Within DFT-LDA, titanium nickel silicide (Ti3NiSi4) (Pm, monoclinic) (+0.75% uniaxial strain along [001]) is found to have a volume of 13.5 Å³ per atom. strontium digallide (P6/mmm, hexagonal) was studied in PET-MAD-S 1.6 (machine-learned potential), where its volume equals 25.4 Å³ per atom. TaSiC2 (R3m) was studied in DFT-LDA, where its density of states within about 0.2 eV of the Fermi level equals 0.390 states/eV per atom and its mean Fermi velocity equals 3.720 10⁵ m/s. Within r2SCAN meta-GGA, a freestanding sheet of copper monoselenide is found to have a calculated band gap of 0.00 eV. Within SevenNet-l3i5+D3(BJ) (machine-learned potential), Cu2CdGeSe4 (I-42m) is found to have a volume of 22.9 Å³ per atom. iron (I4/mmm, tetragonal) was studied in r2SCAN meta-GGA, where its magnetic moment equals 0.00 μB per atom. In experiments on Fe (bct, I4/mmm), the saturation moment per atom is 2.2 μB (40 K, 0.8 nm film on MgO(001), Au capped, polarised neutron reflection). Within DFT (PBE), strontium yttrium cobalt carbide (SrYCo4C4) (F222, orthorhombic) (-2% biaxial strain in the (001) plane) is found to have a density of states within about 0.2 eV of the Fermi level of 0.697 states/eV per atom. Within PBE+D3(BJ), Ga4Te3Se (P3m1, trigonal) (+1.5% biaxial strain in the (0001) plane) is found to have a lattice constant a of 4.067 Å, a lattice constant c of 16.31 Å, a density of 5.266 g/cm³, a mean distance to the nearest neighbour of 2.551 Å, a shortest distance from Te to its first shell of neighbours of 2.674 Å and a longest distance from Te to its first shell of neighbours of 2.678 Å. Within r2SCAN meta-GGA, a sheet of Sc2Sb2SeS3Te2 is found to have a calculated smallest direct gap of 1.656 eV. Within DFT (PBEsol), copper aluminum titanium oxide (CuAlTi2O6) (R3, rhombohedral) (+2.4% biaxial strain in the (0001) plane) (remark: without LO-TO splitting) is found to have a highest zone-center phonon of 676 cm⁻¹. Within r2SCAN meta-GGA, MgCdW2O8 (P2) (+1.2% uniaxial strain along [001]) is found to have a calculated smallest direct gap of 3.553 eV. Within vdW-DF-cx, VReS3Te (P3m1, trigonal) is found to have a calculated band gap of 0.00 eV. Within PET-OMat-S (machine-learned potential), rock-salt titanium mononitride (Fm-3m, cubic) (-0.5% uniaxial strain along [001]) is found to have a lowest optical phonon at the zone centre (negative if imaginary) of 482.6 cm⁻¹. the Mn-Ni-Cu compound MnNi2Cu (Cmmm, orthorhombic) was studied in DFT (PBEsol) (remark: not the ground state), where its calculated band gap equals 0.00 eV. hcp copper (at 3 GPa) was studied in DFT (PBE), where its density of states within about 0.2 eV of the Fermi level equals 0.330 states/eV per atom. Zr2CSi (Pmmn, orthorhombic) was studied in DFT (PBE), where its formation energy equals -0.69 eV per atom. Within PET-OMAD-S (machine-learned potential), Pb4MgSe3Te2 (R3m, rhombohedral) is found to have a shear modulus (Hill average) of 22.88 GPa, a Young's modulus (Hill average) of 59.05 GPa, a Poisson's ratio (Hill average) of 0.290, a longitudinal speed of sound in a polycrystal of 3.152 km/s, a transverse speed of sound in a polycrystal of 1.714 km/s and an elastic Debye temperature of 186.0 K. Within PET-MAD-S 1.6 (machine-learned potential), Ba3ZrTi2O9 (Cmm2) (+1.6% biaxial strain in the (100) plane) is found to have an energy relative to the unstrained cell of 5.560 meV/atom and a mean in-plane stress, positive in tension of 3.994 GPa. Within RPBE, potassium hexachlorotantalate(IV) (Fm-3m, cubic) is found to have a density of states within about 0.2 eV of the Fermi level of 0.817 states/eV per atom. A freestanding sheet of CoC2N2S2 (+1.5% uniaxial strain in its plane, at right angles to a shortest lattice vector) was studied in DFT (PBEsol), where its work function equals 4.88 eV. Within r2SCAN meta-GGA, Cd5S3Se2 (Cm, monoclinic) is found to have a calculated band gap of 1.19 eV. purple plague (AuAl2) (Fm-3m) was studied in PW91+SOC, where its volume equals 18.5 Å³ per atom. Experiment gives it a volume of 18.00 Å³/atom (diffraction). Within DFT (PBE), Te2SeO9 (P-3m1, trigonal) (at 8 GPa) is found to have a volume of 12.8 Å³ per atom. Within r2SCAN meta-GGA, Ta3NbO10 (Amm2) (at 1.5 GPa) is found to have a calculated smallest direct gap of 3.372 eV. Ge2SiC (P-4m2, tetragonal) was studied in PET-MAD-S 1.6 (machine-learned potential), where its volume equals 16.3 Å³ per atom. AuTeI (P2_1/c, monoclinic) (-3% biaxial strain in the (010) plane) was studied in PBE+D3(BJ), where its calculated band gap equals 0.56 eV. Measurements on unstrained AuTeI (P21/c) find an optical gap of 0.9 eV (approximate value, spectral reflectance). copper gallium silicide (CuGaSi) (P4/nmm, tetragonal) (-4.5% biaxial strain in the (001) plane, other dimensions held) was studied in DFT (PBE), where its density of states within about 0.2 eV of the Fermi level equals 0.243 states/eV per atom and its mean in-plane stress, positive in tension equals -10.54 GPa. Within DFT (PBE), the W-Mo compound WMo (R-3m, rhombohedral) (at 6 GPa) is found to have a volume of 16.1 Å³ per atom. lanthanum silver zinc antimonide (La2AgZnSb4) (P-4m2, tetragonal) (-3% biaxial strain in the (001) plane, other dimensions held) was studied in RPBE, where its density of states within about 0.2 eV of the Fermi level equals 0.214 states/eV per atom, its energy relative to the unstrained cell equals 22.63 meV/atom and its mean in-plane stress, positive in tension equals -4.742 GPa. Within DFT (PBE), Co2Si-type dinickel germanide (+2.25% shear strain between [010] and [001]) is found to have a mean distance to the nearest neighbour of 2.384 Å, a shortest distance from Ge to its first shell of neighbours of 2.365 Å and a longest distance from Ge to its first shell of neighbours of 2.818 Å. LiMn3Fe2O8 (R3m) (at 3 GPa) was studied in DFT (PBEsol), where its density of states within about 0.4 eV of the Fermi level equals 0.516 states/eV per atom, its spin polarisation near the Fermi level equals -95.15 % and its largest spin moment on one atom equals 3.395 μB. rock-salt LiBr (Fm-3m) was studied in DFT (PBE), where its calculated band gap equals 4.91 eV. Experimentally, it has a band gap of 7.9 eV.